Computed values

Formula  Space group  Case  Method  Remark  Result  measured
RuScNaH$_6$  #216  -  DFT-PBEsol  -  enthalpy of formation -0.47 eV per atom  -
VCuTe2  P21/m  spins up-down-up-down  DFT-PBEsol  -  average nearest-neighbor distance 2.592 Å  -
C15H7Cl2N4O2  P21/c  at 0.5 GPa  rVV10  -  cell volume per atom 11.0 Å3/atom  C15H7Cl2N4O2 (P21/c) at ambient pressure: volume 11.85 Å³/atom (293 K, diffraction)
LuI3  P63/m  +5.4% shear strain between [0001] and [11-20]  HSE06+D3  doubtful: the differences between the cells may be largely numerical noise or rounding  electron effective mass 0.72 m_0  -
Zr2HfS2Se4  P3m1  +0.75% biaxial strain in the (0001) plane  r2SCAN+rVV10  -  cell volume per atom 24.8 Å3/atom  -
Pb2Mg6Se4Te3S  Fmm2  -2% biaxial strain in the (001) plane  DFT-HSE06  -  calculated energy band gap 1.92 eV  -
Zr2FeSi2  C2/m  -  DFT-HSE06  -  wavenumber of the lowest-lying optical phonon at the Brillouin zone centre (negative if imaginary) 126.8 cm⁻¹  -
C$_2$I$_6$Se  #11  at 3 GPa  r2SCAN+D3(BJ)  -  crystal density 5.067 g/cm3; average nearest-neighbor distance 2.125 Å; first-shell ⟨d⟩ at the I site 2.422 Å  -
LiSb$_3$O$_8$  #12  -  SCAN  doubtful  directional harmonic mean hole mass ⟨1/m$_h$*⟩⁻¹ 1.708 m_0  -
C$_{14}$H$_8$Se$_2$  #14  +2% biaxial strain in the (100) plane, other dimensions held  TASK  doubtful  directional harmonic mean hole mass ⟨1/m$_h$*⟩⁻¹ 3.270 m_0  -
Ni$_2$Pd$_3$PtSi$_3$  #38  +1.5% biaxial strain in the (001) plane  WC  -  density of states N(E) averaged over approximately E$_F$ ± 0.2 eV 0.253 states/eV per atom  -
In$_{12}$AuPtSr$_2$  #139  -  PET-OMAD-S (machine-learned potential)  -  cell volume per atom 25.9 Å3/atom  -
BiCaBaBr  #166  -4.5% uniaxial strain along [1-100], other dimensions held  DFT-HSE06  -  calculated energy band gap 2.33 eV  -
Al$_2$SrCa$_2$As$_4$  #12  -  DFT-PBEsol  -  mean bond length between the Ca site and its 14 nearest neighbours 3.478 Å  -
TaSr$_2$O$_4$  #139  -  DFT-HSE06  -  calculated energy band gap 0.00 eV  -
La8Au2Ag  C2/m  -  PET-MAD-S 1.6 (machine-learned potential)  without LO-TO splitting  highest phonon wavenumber at q = 0 (without LO–TO splitting) 119 cm⁻¹  -